Task: estimate the MACE-MPA-0 (machine-learned potential) result for NiPtSi2 in Pmn21 (uniaxial [010] strain of -0.75%).
Answer: cell volume per atom 13.8 Å3/atom

Q: What does HSE06@PBE give for HfSSe7Zr3 in P3m1?
A: The calculated smallest direct gap is 1.893 eV.

Q: What does GGA-PBEsol give for MnNiRhSn in F-43m (10 GPa)?
A: The density of states N(E) averaged over approximately EF ± 0.2 eV is 0.712 states/eV per atom, the average Fermi velocity is 4.092 10⁵ m/s, the electron spin polarization in an energy window around EF is -31.42 % and the maximum spin magnetic moment on a single atom is 3.500 Bohr magnetons.

Q: What does GGA-PBE give for M'-type LuO4Ta (remark: doubtful)?
A: The electron effective mass m* is 2.43 m_e.

Task: estimate the GGA-PBEsol result for O4TaTi in Cmmm.
Answer: density of states N(E) averaged over approximately EF ± 0.2 eV 0.562 states/eV per atom, electron spin polarization in an energy window around EF 41.78 % and maximum spin magnetic moment on a single atom 0.322 Bohr magnetons

Task: estimate the HSE06@PBE result for SnSiO4 in C2 (at 4 GPa).
Answer: calculated band gap 4.66 eV

Q: What does DFT-LDA give for Nb2O6SrTa in Amm2 (uniaxial [001] strain of +1.6%)?
A: The maximum first-shell Nb–neighbour separation r_max is 2.162 angstrom and the mean lateral strain ε_lat is -0.356 %.

Q: What does r²SCAN give for NTa in P63/mmc (cell parameters taken from ZrN) (remark: doubtful)?
A: The average Fermi velocity is 4.888 10⁵ m/s.

Q: What does GGA-PBE give for HfS4Sn in Cmmm?
A: The maximum first-shell Sn–neighbour separation r_max is 2.690 angstrom.

Q: What does HSE03 give for an atomically thin sheet of S3Sb2?
A: The electron affinity (EA) is 4.19 eV.

Q: What does PBE+D3(BJ) give for Se in P3121?
A: The cell volume per atom is 24.5 Å3/atom.
Experimentally, it has a volume of 27.26 Å³/atom (diffraction).

Task: estimate the SevenNet-l3i5 (machine-learned potential) result for NbP in P63/mmc.
Answer: formation energy per atom -0.65 eV/atom

Q: What does GFN1-xTB (tight binding) give for rocksalt AgBr (rock-salt (B1) input geometry)?
A: The cell volume per atom is 25.1 Å3/atom.
In experiments on AgBr (Fm-3m), the volume is 24.07 Å³/atom (diffraction).

Q: What does GGA-PBE give for CNa2SZn2 in P4mm (remark: doubtful: it includes the strain energy of another functional's geometry)?
A: The formation energy per atom is -0.06 eV/atom.

Task: estimate the GGA-PBE result for 2H-WSe2 in P63/mmc (+4.5% shear strain between [1-100] and [0001]).
Answer: directional harmonic mean hole mass ⟨1/mh*⟩⁻¹ 0.825 m_e
When WSe2 (monolayer, P63/mmc) is measured, the hole mass is 0.45 m_e (monolayer, temperature dependence of Shubnikov-de Haas oscillation amplitude).

Task: estimate the GGA-PBE result for AgAlCd2 in F-43m.
Answer: cell volume per atom 20.2 Å3/atom

Q: What does GGA-PBEsol give for NiFe in Fd-3m?
A: The cell volume per atom is 10.8 Å3/atom.
When NiFe (P4/mmm) is measured, the volume is 11.49 Å³/atom (diffraction).

Task: estimate the PET-OMat-S (machine-learned potential) result for AgLaO6V2 in P4/mmm (2 GPa).
Answer: cell volume per atom 11.6 Å3/atom

Q: What does GGA-PBE give for CrO8Ta3 in Immm (cell parameters taken from V3CrO8)?
A: The average distance from each atom to its closest neighbor is 1.884 angstrom and the ⟨dNN⟩ (Ta site, 6-fold coordination) is 1.960 angstrom.

Task: estimate the WC result for C2Na2Pd in P-3m1 ((0001) plane strained biaxially by +1.2%).
Answer: energy relative to the unstrained structure 1.117 meV atom⁻¹ and average of the two in-plane principal stresses (tension taken as positive) 0.778 GPa

Q: What does PBE0@PBE give for an atomically thin sheet of BiSbTe3 (in-plane strain: +0.5%, biaxial)?
A: The calculated smallest direct gap is 1.938 eV.

Task: estimate the GGA-PBE result for anticotunnite Rb2S (remark: doubtful: it includes the strain energy of another functional's geometry).
Answer: ΔE relative to Fm-3m 28.34 meV atom⁻¹

Q: What does DFT-LDA give for WO2Cl in P4/mmm (+1.6% biaxial strain in the (001) plane) (remark: doubtful)?
A: The density of states N(E) averaged over approximately EF ± 0.2 eV is 0.325 states/eV per atom.

Q: What does GGA-PBEsol give for MnRh in Pm-3m?
A: The density of states N(E) averaged over approximately EF ± 0.2 eV is 0.768 states/eV per atom, the average Fermi velocity is 4.100 10⁵ m/s, the electron spin polarization in an energy window around EF is 76.08 %, the modulus of rigidity (Hill average) is 95.93 GPa, the Hill Young's modulus EH is 249.3 GPa and the elastic tensor component C11 is 296.3 GPa.

Q: What does GGA-PBEsol give for O10Ta3V in Pm?
A: The cell volume per atom is 13.3 Å3/atom.

Task: estimate the GGA-PBE result for Nb2VCo9 in P63mc.
Answer: formation energy per atom -0.05 eV/atom

Q: What does rev-vdW-DF2 give for O2SnZn in P4/nmm?
A: The a is 3.886 angstrom, the cell length c is 8.007 angstrom, the calculated density is 5.936 g/cm³ and the average distance from each atom to its closest neighbor is 2.079 angstrom.

Q: What does GGA-PBE give for 4H-CSi?
A: The electron effective mass m* is 0.35 m_e.
In the lab, CSi (P63mc) shows an electron mass of 0.36 m_e (4H, conductivity).

Q: What does GGA-PBE give for BiO6Sr2Ta in Pmm2?
A: The calculated smallest direct gap is 2.217 eV.

Task: estimate the TPSS result for BiTiO3 in R3m.
Answer: density of states N(E) averaged over approximately EF ± 0.2 eV 0.585 states/eV per atom

Q: What does PET-OMat-S (machine-learned potential) give for Mn2Co2N in Cmmm (+1.5% shear strain between [010] and [100])?
A: The energy relative to the unstrained structure is 0.603 meV atom⁻¹ and the shear stress is 1.254 GPa.

Task: estimate the GGA-PBE result for Ba2F2Fe2OS2 in I4/mmm (uniaxial [001] strain of -3.6%).
Answer: calculated band gap 0.00 eV